DFT results

| Crystal | Space group | System | Theory | Remark | Volume [Å^3/atom] | measured |
|---|---|---|---|---|---|---|
| SnGeSeTe | P4mm | at p = 3 GPa | HSE12s | doubtful: the cells may differ in a second way, such as a distortion that only some of them made, so their differences needn't come from the stated change | 26.5 | - |
| NbS | P$\bar{6}$m2 | - | MS2 | - | 15.4 | volume 15.55 Å³/atom (diffraction) |
| GaAuBi$_2$ | R3m | at p = 1.5 GPa | r2SCAN-L | - | 31.7 | - |
| Ti$_2$AlSn | I$\bar{4}$m2 | - | PET-OMat-S (machine-learned potential) | - | 17.9 | - |
| CdZnSSe | P$\bar{6}$m2 | - | HSE06 | - | 19.8 | - |
| Mg$_2$ZnO$_3$ | P$\bar{3}$m1 | - | r2SCAN | - | 9.4 | - |
| BaSrLaRuO$_6$ | R3 | uniaxial strain ε = +1.5% along [11$\bar{2}$0] | r2SCAN | not the ground state | 15.3 | - |
| CsIrTe$_2$ | R$\bar{3}$m | uniaxial strain ε = +0.75% along [0001] | PET-OMat-S+D3(BJ) (machine-learned potential) | - | 30.4 | - |
| LiZrIrSi | F$\bar{4}$3m | - | PET-MAD-S 1.6 (machine-learned potential) | - | 14.9 | - |
| wulfenite (PbMoO$_4$) | - | at p = 12 GPa | r2SCAN | - | 13.2 | PbMoO4 (I41/a) at ambient pressure: volume 14.88 Å³/atom (diffraction) |
| Cs2AgAs | Cmcm | +1.5% biaxial strain in the (001) plane | r2SCAN+D4 | - | 37.0 | - |
| ZrIrCoAl | F$\bar{4}$3m | - | r2SCAN | - | 15.1 | - |
| HfTi$_3$Ga$_4$Sb$_4$ | I4mm | - | r2SCAN+SOC | - | 19.8 | - |
| InAlO3 | R3m | +1% uniaxial strain along [11-20] | PBEsol | - | 11.0 | - |
| BaPt$_3$O$_6$ | Cmmm | - | PBEsol | - | 12.8 | - |
| CaCdBi | I4/mmm | - | PET-OMAD-S (machine-learned potential) | - | 27.4 | - |
| Ca$_2$HfZrN$_4$ | P2/m | - | MS-PBEl | - | 13.3 | - |
| GaAl$_2$BAs$_4$ | R3m | - | r2SCAN | - | 20.6 | - |
| LaSH | P6$_3$/mmc | - | PET-OMat-S (machine-learned potential) | - | 18.0 | - |
| Hf$_3$VCN$_2$ | I4mm | - | PBEsol | - | 12.5 | - |
| SnS$_2$ | Pbcn | - | HISS+SOC | - | 21.6 | - |
| AgLa$_2$Zn$_3$Al$_4$ | P$\bar{4}$m2 | - | r2SCAN | - | 20.3 | - |
| GdSc$_5$TeO$_{12}$ | P1 | - | PBEsol | - | 11.7 | - |
| Al$_3$NP$_2$ | P6$_3$mc | - | r2SCAN | - | 16.9 | - |